According to DFT (PBEsol), a (111)-oriented bcc elemental iron surface (Im-3m, cubic) (film thickness 7.2 Å) has a work function Φ of 4.1 eV. As measured, the (111) surface of Fe (Im-3m) has a work function of 4.81 eV ((111) face).
At the DFT (PBE) level, the (010) surface of orthorhombic Ti2NbN3 (titanium niobium nitride) (Immm, orthorhombic) (film thickness 8.6 Å) shows a work function Φ of 2.8 eV.
According to RPBE, the (010) surface of PtAu3 (C2/m) (5.7 Å film) has a work function Φ of 4.7 eV.
At the DFT (PBEsol) level, a (11-20)-oriented Li3N-type trisodium nitride surface (film thickness 4.4 Å) shows a work function Φ of 2.3 eV.